Calculated properties

AuIn₂ in Pnma, +0.8% biaxial strain in the (100) plane by AM05 => calculated band gap Eg 0.00 eV; vs experiment: unstrained AuIn2 (Fm-3m): band gap = 0 eV (a metal, no gap)
Zr₅VC₆ in C2/m by DFT-r2SCAN => density of states N(E) averaged over approximately EF ± 0.4 eV 0.261 states/eV per atom
Ni₄FeAl₅ in P4/mmm by MACE-MPA-0 (machine-learned potential) => min. optical phonon freq. at Γ (imag. as negative) 94.64 cm⁻¹
Mg₄ZnCdS₆ in C2 by DFT-r2SCAN (remark: doubtful) => conduction-band effective mass 0.35 m₀
ZnCdGe₂P₃As in P1 by DFT-r2SCAN => volume per atom 21.8 Å³ per atom
Cr₃Sn in Pm-3n by DFT (LDA) => min. optical phonon freq. at Γ (imag. as negative) 97.78 cm⁻¹
MoCo2NiSi5 in Cm by DFT-r2SCAN => unit-cell parameter a 12.73 angstrom, length of lattice vector b 3.802 angstrom, length of lattice vector c 5.414 angstrom, theoretical density 5.780 g cm⁻³, average distance from each atom to its closest neighbor 2.314 angstrom, conventional-cell β 115.2 deg
RuNiAl in P3m1 by DFT-PBEsol => speed of sound (shear waves, polycrystal) 3.493 km s⁻¹, Debye temperature derived from elastic moduli 494.0 K
Sn₃Sc₂Se₆ in P-31m by SOGGA (remark: doubtful: it includes the strain energy of another functional's geometry) => ΔEf -0.92 eV/atom
Li₂CdSiSe₂Te₂ in Fmm2 by DFT-PBEsol => ΔEf -0.62 eV/atom
MnFe₅Pd₂ in I4/mmm by DFT-PBEsol => theoretical density 9.036 g cm⁻³, average distance from each atom to its closest neighbor 2.547 angstrom, unit-cell parameter a 5.095 angstrom, length of lattice vector c 7.746 angstrom, average of the 8 shortest interatomic distances from the Pd site 2.596 angstrom
HgAg5Zn2 in I4/mmm by DFT (LDA) (remark: doubtful: the k-mesh, or the interpolation on it, may be too coarse) => density of states N(E) averaged over approximately EF ± 0.2 eV 0.288 states/eV per atom
KRb₅Cu₂Br₄ in C2/m by DFT-HSE06 => calculated band gap Eg 2.55 eV
Rb₂UBr₆ in Fm-3m, +3% biaxial strain in the (001) plane by v2-sregTM (remark: doubtful) => density of states N(E) averaged over approximately EF ± 0.2 eV 1.026 states/eV per atom, spin polarization near the Fermi level 100 %
MgAg₂GeS₄ in I-42m by PET-OMat-S (machine-learned potential) (remark: without LO-TO splitting) => highest-frequency Γ mode without LO–TO splitting 348 cm⁻¹
LaZn₂SbAs in P4/nmm by DFT-PBEsol => density of states N(E) averaged over approximately EF ± 0.2 eV 0.370 states/eV per atom
ZrNbPd₁₂Sb₂ in I4/mmm by PET-OMat-S (machine-learned potential) => volume per atom 16.4 Å³ per atom
Ti2CoAl3 in Cmmm by MACE-MPA-0 (machine-learned potential) (remark: without LO-TO splitting) => highest-frequency Γ mode without LO–TO splitting 371 cm⁻¹
Ti₂Fe₇ in Fmmm by DFT-r2SCAN (remark: doubtful; without LO-TO splitting) => highest-frequency Γ mode without LO–TO splitting 430 cm⁻¹
Pd₃Ni₃GeSi₅ in P4mm by DFT-r2SCAN => volume per atom 13.1 Å³ per atom
Ti₂HfVN₄ in R3m, +3% biaxial strain in the (0001) plane by DFT-r2SCAN => density of states N(E) averaged over approximately EF ± 0.2 eV 0.515 states/eV per atom, strain energy 28.29 meV per atom, ⟨σ∥⟩ (tension positive) 15.16 GPa
Sc3ZrPd2 in P4/mmm by MACE-MPA-0 (machine-learned potential) => bulk elastic modulus 85 GPa
Co6AlGa in P4/mmm, -0.75% biaxial strain in the (110) plane by DFT-PBEsol => net magnetic moment μ 0.89 μB per atom
Hf4PbC2Se in P-6m2 by PET-OMat-S (machine-learned potential) (remark: without LO-TO splitting) => highest-frequency Γ mode without LO–TO splitting 580 cm⁻¹
TiMnO₃ in R3c, -0.8% biaxial strain in the (0001) plane by MACE-MPA-0 (machine-learned potential) => strain energy 1.512 meV per atom, ⟨σ∥⟩ (tension positive) -2.661 GPa
Cu2CdSiS4 in Pmn21, -0.75% biaxial strain in the (010) plane by DFT-PBEsol => volume per atom 18.6 Å³ per atom; vs experiment: unstrained Cu2CdSiS4 (Pmn21): volume = 19.24 Å³/atom (diffraction)
CoNi2Cu2Al5 in P4mm by PET-OMat-S (machine-learned potential) (remark: without LO-TO splitting) => highest-frequency Γ mode without LO–TO splitting 386 cm⁻¹
orthorhombic BaSiO₃, +1.2% biaxial strain in the (001) plane by DFT-HSE06 => calculated band gap Eg 6.34 eV
1T-TiS₂ in P-3m1, +2% uniaxial strain along [0001], other dimensions held by DFT (LDA) => density of states N(E) averaged over approximately EF ± 0.2 eV 0.227 states/eV per atom, average band velocity magnitude at EF 3.702 10⁵ m/s, strain energy 1.247 meV per atom, uniaxial normal stress (compression negative) 1.212 GPa
ScIn₂YN₄ in Pmm2 by DFT-r2SCAN => volume per atom 16.0 Å³ per atom
Sc₄SiGeS₂ in Cmmm by PET-MAD-S 1.6 (machine-learned potential) => ΔEf -1.47 eV/atom
CaLu3Se4 in Cmmm by SevenNet-0 (machine-learned potential) => arithmetic mean of the Voigt and Reuss shear moduli 28.31 GPa, aggregate Young's modulus Y (VRH) 75.33 GPa, isotropic Poisson ratio (VRH) 0.330, polycrystalline longitudinal sound velocity 3.779 km s⁻¹, speed of sound (shear waves, polycrystal) 1.902 km s⁻¹, Debye temperature derived from elastic moduli 222.1 K